| Compound | Symmetry | Case | measured | Functional | Remark | Result |
|---|---|---|---|---|---|---|
| MgZn₃S₄ | P4̄3m, no. 215 | (111) plane strained biaxially by -1% | Zn0.75Mg0.25S (alloy, P63mc): band gap 3.95 eV (film, 300 K, optical transmission) | HSE06@PBE | - | calculated bandgap energy 3.39 eV |
| LaTiO2Se | P4/mmm | - | - | MACE-MPA-0 (machine-learned potential) | - | C44 7.02 GPa; isotropic Poisson ratio (VRH) 0.370 |
| 4H-SiC | P63mc | +3% uniaxial strain along [0001], other dimensions held | unstrained SiC (4H, P63mc): electron mass 0.36 m_e (conductivity) | GFN1-xTB (tight binding) | - | electron effective mass m* 0.54 mₑ |
| GeSi₇C₇Sn | P3m1, no. 156 | -1% strain applied along the [0001] axis | - | GGA-PBEsol | - | average volume per atom 11.9 Å³/atom |
| Hg4CdSeTe4 | R3m | - | - | PET-OMAD-S (machine-learned potential) | without LO-TO splitting | ω_max(Γ) 161 cm-1 |
| Sr₂PdTeO₆ | I4/m, no. 87 | using the Sr₂NiTeO₆ cell parameters | - | GGA-PBEsol | - | mean distance to the closest neighbouring atom 2.072 angstrom; mean distance between the palladium site and the 6 closest atoms 2.057 angstrom |
| BiSbSTe₂ | R3m, no. 160 | (0001) plane strained biaxially by +2% | - | PET-MAD-S 1.6+D3(BJ) (machine-learned potential) | - | average volume per atom 31.1 Å³/atom |
| WS₂ | - | two-dimensional structure, in-plane ε_xx = ε_yy = +0.75% | - | HSE | - | ionization potential (IP) 6.07 eV |